Calculations on HfSb in P213 with r²SCAN yield a minimum over directions of the r2SCAN phonon-limited resistivity ρ at 300 K of 21.53 uOhm cm.
With r²SCAN, we obtain for AlB2-type ScZn₂ a heat of formation of -0.4 eV atom⁻¹.
With r2SCAN+rVV10, we obtain for orthorhombic AuLi₇N₂ in Cmmm, #65 a magnetization M of 0.0 μ_B/atom.
With r²SCAN, we obtain for monoclinic plumbous bromide in P2₁/m, #11 a magnetization M of 0.0 μ_B/atom.
Calculations on cubic spinel zinc gallium oxide with r²SCAN yield a high-frequency dielectric constant ε∞ (r2SCAN) of 3.85. In experiments on it, the electronic permittivity is 3.78 (single crystal, infrared ellipsometry).
Calculations on Na3AgHf2O6 in C2/m with r²SCAN yield a bulk elastic modulus of 99 GPa.
With r²SCAN, we obtain for orthorhombic BiF₆OTa in Pnma, #62 an average volume per atom of 14 Å3/atom.
Calculations on orthorhombic bismuth orthotantalate in C222₁, #20 with r²SCAN yield an average volume per atom of 18 Å3/atom. Experiment gives BiTaO4 (Pnna) a volume of 13.72 Å³/atom (diffraction).
With PBEsol, we obtain for half-Heusler LiMgSb in F-43m a volumetric mass density of 3.53 g cm⁻³.
Calculations on spinel trihafnium tetranitride with r²SCAN yield a magnetization M of 0.0 μ_B/atom.
Calculations on orthorhombic silicon(II) bromide in Pnma, #62 with r²SCAN yield a theoretical EP at the smallest direct gap of 1.15 eV.
Calculations on cubic K₂O₆TeTi in Fm3̄m, #225 with r²SCAN yield a volumetric mass density of 4.87 g cm⁻³, a decomposition energy (negative if stable) of 23 meV atom⁻¹ and an energy of cohesion of 4.66 eV atom⁻¹.
With r2SCAN+rVV10, we obtain for monoclinic CI₄Y₃ in P2₁/m, #11 an average volume per atom of 31 Å3/atom.
Calculations on tetragonal Hf₂SbTi in I4̄, #82 with r²SCAN yield an average volume per atom of 21 Å3/atom.
With r²SCAN, we obtain for hexagonal Ca₃Ge₃La₂ in P6₃/mcm, #193 a magnetization M of 0.0 μ_B/atom.
With r²SCAN, we obtain for perovskite sodium magnesium trifluoride in Pnma, #62 a high-frequency relative permittivity of 1.91.
Calculations on NaSrP in P-62m with r2SCAN+rVV10 yield a Fröhlich electron–LO-phonon coupling constant α for the conduction band of 1.05, a large-polaron binding energy Ep (electrons) of 34.7 meV, a dimensionless Fröhlich parameter α (holes) of 1.29, a large hole polaron binding energy of 42.6 meV, a mean LO-phonon energy ELO of 33 meV and a total (electronic + ionic) dielectric constant used for polaron modeling of 15.3.
Calculations on orthorhombic AsCaNa in Pnma, #62 with r2SCAN+rVV10 yield a lowest zone-center optical phonon frequency of 74 1/cm and a highest Γ-point phonon frequency including LO–TO splitting of 246 1/cm.
With r²SCAN, we obtain for cubic LiS₂Sb in Fd3̄m, #227 a magnetization M of 0.0 μ_B/atom.
With Boltzmann equation in PET-MAD, on a structure that the potential relaxed and DFT didn't, we obtain for trigonal Ca₂F₆Hg in P3̄m1, #164 (temperature: 300) a relative weight of the Wigner coherence term in κ_lat at 300 K (BTE with an ML interatomic potential) of 26 %, a relative contribution of four-phonon processes to the scattering of heat-carrying modes at 300 K, from the Boltzmann transport equation with a machine-learned potential of 9 % and a κ-weighted median phonon MFP (MLIP, BTE, 300 K) of 4.3 nm.
Calculations on tetragonal GeHgS₄Zn in I4̄, #82 with r²SCAN yield an average volume per atom of 23 Å3/atom.
With PBEsol, we obtain for cubic Be₂Rh in Fd3̄m, #227 a volumetric mass density of 7.10 g cm⁻³ and a DOS(EF) of 0.46 per eV per atom. Experimentally, Be2Rh (phase not stated) has a density of 6.775 g/cm³ (X-ray density).
With r2SCAN+D4, we obtain for rhombohedral AlGeTe₃ in R3̄, #148 an E_exfol of 13.9 meV Å⁻².
With r²SCAN, we obtain for tetragonal HSeTl in I4/m, #87 a conduction-band density of states effective mass of 0.48 m_e, a lightest principal electron mass of 0.27 m_e, an electron effective mass in the heaviest direction of 0.34 m_e, an interband spacing to the next-higher band at the electron band edge of 0.00 eV, a hole density-of-states effective mass of 0.36 m_e and a hole effective mass in the lightest direction of 0.21 m_e.
With PBEsol, we obtain for trigonal Hf₂LiRh₃ in P3̄m1, #164 (wavelength: 633, thickness: 10) a lowest of the three principal plasma energies of 4.15 eV, a plasma frequency anisotropy ωp,mid/ωp,max along the principal axes of 1, a reflectance at 633 nm of 52 %, a LSPR quality factor −ε′/ε″ (λ = 633 nm) of 0.07, a lightness index L* of 73 and a CIELAB red–green component of 5.
With G0W0 with the Bethe-Salpeter equation (from r2SCAN), we obtain for antifluorite dipotassium monoxide (remark: estimated for the indirect exciton, with the direct one at 3.42 eV) a theoretical Eg^opt (G0W0+BSE) of 2.96 eV.
With r²SCAN, we obtain for Hf3Mo3Ge2As in P-62m an average volume per atom of 17 Å3/atom.
With PBEsol with the coupling to phonons, we obtain for cubic LiOsSnZr in F4̄3m, #216 an electronic specific heat coefficient γ of 17.72 mJ/(mol K²).
With PBEsol, quasi-harmonic to first order, we obtain for orthorhombic LiN₄Ti₃ in Cmmm, #65 a direction-averaged linear CTE at 300 K from PBEsol of 9.5 ×10⁻⁶ K⁻¹, an average linear thermal expansion coefficient from 300 to 1000 K calculated with PBEsol of 11.4 ×10⁻⁶ K⁻¹ and a thermodynamic Gruneisen parameter γth from PBEsol at T = 300 K of 2.03.
With r2SCAN, of the electrons alone, at long wavelengths, we obtain for rhombohedral C₃Ga₂N₆ in R3̄c, #167 an index of refraction of 2.051 and a birefringence of 0.681.
Calculations on MgIr2Pt in Imm2 with r²SCAN yield an average volume per atom of 15 Å3/atom.
With r2SCAN with independent particles and r2SCAN's gap, at long wavelengths, we obtain for tetragonal OSeZr in P4/nmm, #129 a long-wavelength birefringence in the independent-particle approximation of 0.044 and a n(0) (IPA) of 3.36.